Simulation summary

rutile SnO2 in P42/mnm (-2% uniaxial strain along [001]) was studied in PET-OMat-S (machine-learned potential), where its V/N equals 13 A^3/atom. As measured, unstrained SnO2 (P42/mnm) has a volume of 11.92 Å³/atom (diffraction).
Within LDA, TiTaGe2Si2 in F222 is found to have a V/N of 15 A^3/atom.
Within PET-OMat-S (machine-learned potential), rock-salt ZnTe in Fm$\bar{3}$m is found to have a V/N of 24 A^3/atom. Experiment gives ZnTe (F-43m) a volume of 28.08 Å³/atom (diffraction).
Within PBE, tetragonal TiCu in P4/nmm is found to have a V/N of 14 A^3/atom. As measured, it has a volume of 14.22 Å³/atom (diffraction).
rhombohedral MgNiTi$_{2}$O$_{6}$ in R3 (under 7.5 GPa) was studied in PBEsol, where its V/N equals 10 A^3/atom.
Within SevenNet-l3i5 (machine-learned potential), trigonal Cd$_{4}$Hg$_{4}$Te$_{7}$Se in P3m1 (biaxially strained by +0.8% in the (10$\bar{1}$0) plane) is found to have a V/N of 36 A^3/atom.
Within PBEsol, ScHg2SbO6 in Fm-3m is found to have a V/N of 13 A^3/atom.
hexagonal WMoO$_{4}$ in P$\bar{6}$m2 was studied in PET-MAD-S 1.6+D3(BJ) (machine-learned potential), where its V/N equals 12 A^3/atom.
trigonal CuBiNF in P3m1 was studied in rev-vdW-DF2, where its V/N equals 17 A^3/atom.
beta-HgS in F$\bar{4}$3m was studied in LDA, where its V/N equals 25 A^3/atom. As measured, it has a volume of 25.05 Å³/atom (diffraction).
monoclinic Cu$_{4}$ClI$_{3}$ in Cm (under 0.5 GPa) was studied in GFN1-xTB (tight binding), where its V/N equals 27 A^3/atom.
tetragonal Ge$_{5}$Si in I$\bar{4}$m2 was studied in CHGNet 0.3.0 (machine-learned potential), where its V/N equals 23 A^3/atom.
hexagonal HfMoN$_{2}$ in P$\bar{6}$m2 (under 12 GPa) was studied in PBE, where its V/N equals 11 A^3/atom.
monoclinic Al$_{2}$GeSiO$_{7}$ in Cm (biaxially strained by -2.25% in the (001) plane) was studied in rigid-ion Morse (force field), where its V/N equals 10 A^3/atom.
Within PET-OMat-S (machine-learned potential), Te-I is found to have a V/N of 35 A^3/atom. Experimentally, it has a volume of 33.94 Å³/atom (diffraction).
Within r2SCAN+rVV10, cubic ThFe$_{2}$ in Fd$\bar{3}$m (under 3 GPa) is found to have a V/N of 17 A^3/atom. Measurements on ThFe2 (I4/mmm) at ambient pressure find a volume of 26.69 Å³/atom (diffraction).
trigonal PdAgNiIn in P3m1 was studied in PBE, where its V/N equals 17 A^3/atom.
Within SevenNet-l3i5 (machine-learned potential), cubic SrCdHf$_{2}$O$_{6}$ in Fm$\bar{3}$m is found to have a V/N of 14 A^3/atom.
orthorhombic ZrHfSi$_{2}$ in Pmmm was studied in PBE, where its V/N equals 18 A^3/atom.
Within MACE-MPA-0 (machine-learned potential), tetragonal TaSbS$_{5}$ in I4mm is found to have a V/N of 35 A^3/atom.
Within PW91, B20 CoGe in P213 is found to have a V/N of 13 A^3/atom.
Within r²SCAN, PbOsPAs in P3m1 is found to have a V/N of 25 A^3/atom.
Ba2GaVO6 in Pmm2 was studied in PET-OMAD-S (machine-learned potential), where its V/N equals 13 A^3/atom.
rhombohedral Bi$_{2}$Sb$_{2}$S$_{3}$Se$_{3}$ in R3m (under 1 GPa) was studied in optB88-vdW, where its V/N equals 27 A^3/atom.
Within PBE, Li in Fm-3m is found to have a V/N of 21 A^3/atom. As measured, it has a volume of 21.35 Å³/atom (diffraction).
wurtzite MgO in P63mc (-3% biaxial strain in the (11-20) plane) was studied in PBEsol, where its V/N equals 12 A^3/atom. In the lab, unstrained MgO (Fm-3m) shows a volume of 9.28 Å³/atom (77 K, diffraction).
Within LDA, rhombohedral AlIn$_{3}$AsSb$_{3}$ in R3m is found to have a V/N of 31 A^3/atom.
Within PBEsol, TiMn$_{2}$ Laves phase (biaxially strained by +1% in the (0001) plane) is found to have a V/N of 12 A^3/atom. In the lab, unstrained TiMn2 (P63/mmc) shows a volume of 13.27 Å³/atom (diffraction).
Within PBEsol, orthorhombic Ca$_{2}$In in Pnma (biaxially strained by -2% in the (001) plane) is found to have a V/N of 30 A^3/atom. In the lab, unstrained Ca2In (Pnma) shows a volume of 32.53 Å³/atom (diffraction).
trigonal Cu$_{3}$Mn$_{3}$AsSb$_{2}$ in P3m1 was studied in SevenNet-0 (machine-learned potential), where its V/N equals 18 A^3/atom.
Within PET-OMat-S (machine-learned potential), Cu2PbZrSe4 in Pm is found to have a V/N of 23 A^3/atom.
Within SevenNet-0 (machine-learned potential), tetragonal Sr$_{2}$ZrNbO$_{6}$ in P4/mmm is found to have a V/N of 14 A^3/atom.